According to PBEsol, TiHfPbSrO₆ (Pm, no. 6) (6 GPa) has a computed E_g^dir of 2.563 eV. At the HSE03 level, B₃NPAs (P3m1, no. 156) shows a computed E_g^dir of 0.967 eV. According to PW91, the titanium tin sulfide TiSn₃S₈ (R3̄m, no. 166) has a computed E_g^dir of 0.586 eV. At the r2SCAN level, ordered Hf₀.₅Ti₀.₅O₂ (P4/mmm, no. 123) shows a computed E_g^dir of 1.852 eV. At the PBE level, InS (P-6m2) shows a computed E_g^dir of 0.754 eV. Experiment gives InS (orthorhombic, Pnnm) a smallest direct gap of 2.58 eV (single crystal, 10 K, optical absorption). At the PBEsol level, HgZn3S4 (P3m1) (+1.5% biaxial strain in the (0001) plane, other dimensions held) shows a computed E_g^dir of 0.637 eV. According to RPBE, the barium aluminum titanium oxide BaAl₂TiO₆ (R32, no. 155) has a computed E_g^dir of 1.715 eV. At the revPBE level, AgLi2N (P4/mmm) shows a computed E_g^dir of 0.906 eV. According to PBE0@PBE, ordered Hf₀.₂₅Zr₀.₇₅O₂ (P4̄m2, no. 115) has a computed E_g^dir of 6.899 eV. According to HSE06@PBE, a sheet of HfSeO (+0.5% biaxial strain in its plane) has a computed E_g^dir of 2.737 eV. According to r2SCAN, a two-dimensional structure of ordered W₀.₅Mo₀.₅S₂ (+1% in-plane biaxial strain) has a computed E_g^dir of 1.701 eV. According to GW (G0W0@LDA), the indium iodide InI (Cmcm, no. 63) has a computed E_g^dir of 2.094 eV. According to r2SCAN, ScBN₂ (P3m1, no. 156) (5 GPa) has a computed E_g^dir of 2.408 eV. At the GW (G0W0@LDA) level, tetragonal PbTiO3 (P4mm) shows a computed E_g^dir of 4.405 eV. At the rev-vdW-DF2 level, In₂Li₂RbCs₃F₁₂ (R3m, no. 160) shows a computed E_g^dir of 5.419 eV. At the HSE06@PBE level, the tantalum niobium oxide TaNbO₅ (Pm, no. 6) ((010) biaxial strain, ε = +2.4%) shows a computed E_g^dir of 4.572 eV. At the PBE level, ordered CsCl₀.₅Br₀.₅ (P4mm, no. 99) ((001) biaxial strain, ε = -1.5%) shows a computed E_g^dir of 4.474 eV. At the AM05 level, the magnesium cadmium zinc telluride MgCd₂ZnTe₄ (Pm, no. 6) shows a computed E_g^dir of 0.970 eV. At the LDA level, the thorium cadmium selenide ThCdSe₃ (Cmcm, no. 63) shows a computed E_g^dir of 0.728 eV. At the PBEsol level, the thallium indium iodide Tl₂InI₃ (Cmmm, no. 65) (4.5 GPa) (remark: doubtful: the gap is so narrow that the bands may be crossed or inverted) shows a computed E_g^dir of 0.682 eV. At the HSE06 level, Ge7Si3 (R3m) (-1.5% biaxial strain in the (0001) plane) shows a computed E_g^dir of 1.281 eV. At the PBE0@PBE level, SnCdMgGeO₆ (R3, no. 146) ((0001) plane strained biaxially by +3%, remaining dimensions unchanged) shows a computed E_g^dir of 3.435 eV. According to HSE06@PBE, KNbO3 (Pm-3m) (-2.25% biaxial strain in the (110) plane, other dimensions held) has a computed E_g^dir of 4.005 eV. At the optB88-vdW level, ordered Sb₂Te₀.₇₅Se₂.₂₅ (Pm, no. 6) (under uniaxial strain of -0.5% in the [010] direction) shows a computed E_g^dir of 0.605 eV.